Calculated properties

According to MACE-MPA-0 (machine-learned potential), ZrTa2C3 (zirconium tantalum carbide) [P-3m1, #164] has a formation energy of -0.77 eV per atom.

At the vdW-DF-C09 level, Au2HgSnSe4 (gold mercury tin selenide) [I-42m, #121] shows a formation energy of 0.04 eV per atom.

At the PBE+U level, Sr3ScFeO6 (strontium scandium iron oxide) [R-3c, #167] shows a formation energy of -3.02 eV per atom.

At the PBE level, Na5YSe2S2 [P21] (remark: doubtful: it includes the strain energy of another functional's geometry) shows a formation energy of -1.29 eV per atom.

According to PET-OMAD-S (machine-learned potential), SnGeS2 [P4/mmm, #123] has a formation energy of -0.34 eV per atom.

At the PBE+D3 level, Ag2K2SeTe [P4mm, #99] shows a formation energy of -0.68 eV per atom.

According to SevenNet-0 (machine-learned potential), a 2D slab of FeMgClBr3 has a formation energy of -1.15 eV per atom.

According to TPSS, CoVSe4 (cobalt vanadium selenide) [Cmmm, #65] (remark: doubtful: it includes the strain energy of another functional's geometry) has a formation energy of -0.29 eV per atom.

According to PBEsol, Cd2HgZnSe4 (cadmium mercury zinc selenide) [Cm, #8] (remark: doubtful: it includes the strain energy of another functional's geometry) has a formation energy of -0.47 eV per atom.

According to vdW-DF-cx, HfTi3Si8 (hafnium titanium silicide) [C222, #21] (remark: doubtful: it includes the strain energy of another functional's geometry) has a formation energy of -0.60 eV per atom.

At the LAK level, RbScHf2O6 (rubidium scandium hafnium oxide) [Amm2, #38] (remark: doubtful: it includes the strain energy of another functional's geometry) shows a formation energy of -3.46 eV per atom.

According to LDA, Na2ZnSnO4 (sodium zinc tin oxide) [P1, #1] has a formation energy of -1.82 eV per atom.

At the LDA level, Co2NiSi6 (cobalt nickel silicide) [Immm, #71] (remark: doubtful: it includes the strain energy of another functional's geometry) shows a formation energy of -0.59 eV per atom.

According to r²SCAN, B2 NiAl [Pm-3m] (remark: doubtful: it includes the strain energy of another functional's geometry) has a formation energy of -0.67 eV per atom. Measurements on NiAl (Pm-3m) find a formation enthalpy of -0.6872 eV/atom (solution calorimetry).

At the PET-OMat-S (machine-learned potential) level, CePtBi intermetallic [F-43m, #216] shows a formation energy of -0.92 eV per atom.

According to r²SCAN, Mg6S4SeTe [P3m1, #156] (remark: doubtful: it includes the strain energy of another functional's geometry) has a formation energy of -1.49 eV per atom.